Calculated properties

formula	symmetry	measured	functional	volume [Å³ per atom]
TaScCa₂O₆	P4/mmm, No. 123	-	GGA-PBEsol	13
wurtzite InN	P63mc	volume 15.39 Å³/atom (diffraction)	PET-OMAD-S (machine-learned potential)	16